Computed values

## ytterbium dihydride (YbH2) (Pnma), uniaxial strain ε = +2% along [100]
DFT (PBEsol) results
lowest zone-center optical phonon frequency (negative if imaginary): 71.75 1/cm
⟨ε∞⟩: 4.760

## calcium cobalt vanadium oxide Ca2CoVO6 (P4/mmm)
DFT (PBE) results
formation energy: -2.3 eV atom⁻¹

## Au-Sc-Ga compound AuScGa2 (Fm-3m)
DFT (PBEsol) results
calculated energy gap: 0.0 eV

## Co-Pt-Cu compound CoPt3Cu3 (Imm2), biaxially strained by +2.25% in the (001) plane, cell otherwise fixed
SevenNet-l3i5 (machine-learned potential) results
strain energy: 16.47 meV/atom
average in-plane normal stress (+ tensile, − compressive): 8.131 GPa

## potassium nickel fluoride K3NiF5 (P4/mbm)
r2SCAN meta-GGA results
largest atomic spin magnetic moment: 1.720 Bohr magnetons

## MnFe3 (R-3m)
PET-OMat-S (machine-learned potential) results
formation energy: 0.1 eV atom⁻¹

## Hf3Zr2C5 (R-3m), +1.8% shear strain between [0001] and [1-100]
DFT (PBEsol) results
nearest-neighbor distance averaged over all atoms: 2.293 Å
shortest Hf–neighbor distance in the first coordination shell: 2.286 Å
d_max from Hf to its first coordination shell: 2.319 Å

## potassium niobate (KNbO3) (Amm2), uniaxial strain ε = -2% along [100]
DFT (PBE) results
lowest zone-center optical phonon frequency (negative if imaginary): 169.2 1/cm
⟨ε∞⟩: 4.890
experimental value: unstrained KNbO3 (Amm2): electronic permittivity 4.69

## HgSiNP (P3m1), uniaxial strain ε = -1.5% along [11-20]
PET-OMat-S (machine-learned potential) results
remark: without LO-TO splitting
top zone-centre optical mode: 933 1/cm

## löllingite-type ruthenium diarsenide, uniaxial strain ε = +1.5% along [010]
DFT (PBEsol) results
directionally averaged hole effective mass (harmonic mean): 0.277 mₑ
strain energy: 4.031 meV/atom
uniaxial stress σ (positive in tension): 5.236 GPa

## HfSSe, 2D slab, uniaxially strained by +3.2% along a shortest lattice vector
DFT (PBEsol) results
remark: doubtful
conduction-band effective mass: 0.36 mₑ

## magnesium zinc oxide MgZn2O3 (P3m1), biaxial ε∥ = +0.75%, (0001) plane
PBE+D3(BJ) results
calculated smallest valence-to-conduction band gap at the same k-point: 1.263 eV
experimental value: MgZn2O3 (alloy, P63mc): band gap 3.99 eV (film, optical transmission)

## ordered Mg0.5Zn0.5O (Pmn21)
DFT (PBE) results
energy relative to the Cm ordering: 1.187 meV/atom

## CaCu5-type ThNi5
r2SCAN meta-GGA results
net magnetic moment μ: 0.2 μB per atom

## copper zinc oxide CuZnO2 (R3m)
r2SCAN meta-GGA results
density of states N(E) averaged over approximately EF ± 0.2 eV: 0.617 states/eV per atom
⟨vF⟩: 2.443 10⁵ m/s

## Nb (Im-3m)
DFT-LDA results
K0: 192 GPa
experimental value: bulk modulus 170 GPa (bcc)

## anatase titanium dioxide, at 9 GPa
DFT (PBEsol) results
unit-cell edge length a: 3.752 Å
c-axis length: 9.220 Å
density: 4.087 g/cc
nearest-neighbor distance averaged over all atoms: 1.908 Å
shortest O–neighbor distance in the first coordination shell: 1.908 Å
d_max from O to its first coordination shell: 1.958 Å
experimental value: TiO2 (anatase, I41/amd) at ambient pressure: a = 3.78, c = 9.51 Å (single crystal), density 3.9 g/cm³ (theoretical density)

## iridium platinum nickel silicide IrPt2NiSi4 (Pm)
DFT (PBEsol) results
formation energy: -0.7 eV atom⁻¹

## tungsten phosphide (WP) (P63/mmc)
DFT (PBE) results
density of states N(E) averaged over approximately EF ± 0.2 eV: 0.386 states/eV per atom
⟨vF⟩: 6.741 10⁵ m/s
E − E(WC-type): 67.27 meV/atom

## Hf3Cu4Ge2 (P-62m), +2.4% uniaxial strain along [11-20]
DFT-LDA results
density of states N(E) averaged over approximately EF ± 0.2 eV: 0.345 states/eV per atom
strain energy: 4.764 meV/atom
uniaxial stress σ (positive in tension): 4.102 GPa

## MnHI (P63/mmc)
SevenNet-0 (machine-learned potential) results
C44: 6.37 GPa
ν_VRH: 0.283
longitudinal sound speed in the polycrystalline material: 3.206 km s⁻¹
isotropic aggregate VS: 1.764 km s⁻¹
Debye characteristic temperature from elastic data: 198.4 K

## Sn2GeSe3 (P-3m1)
DFT (PBE) results
density: 5.822 g/cc
nearest-neighbor distance averaged over all atoms: 2.941 Å
unit-cell edge length a: 4.185 Å
c-axis length: 10.29 Å
average of the 6 shortest interatomic distances from the Se site: 2.964 Å

## W3MoS2Se6 (P3m1), biaxial ε∥ = +1.6%, (0001) plane
GFN1-xTB (tight binding) results
remark: doubtful: the gap is so narrow that the bands may be crossed or inverted
calculated smallest valence-to-conduction band gap at the same k-point: 0.329 eV

## Cu-Ga-Cd compound CuGaCd (Pmmm), biaxial ε∥ = -1.5%, (001) plane
DFT (PBEsol) results
unit-cell edge length a: 2.732 Å
lattice parameter b: 4.059 Å
c-axis length: 4.651 Å
density: 7.909 g/cc
nearest-neighbor distance averaged over all atoms: 2.530 Å
shortest Cu–neighbor distance in the first coordination shell: 2.446 Å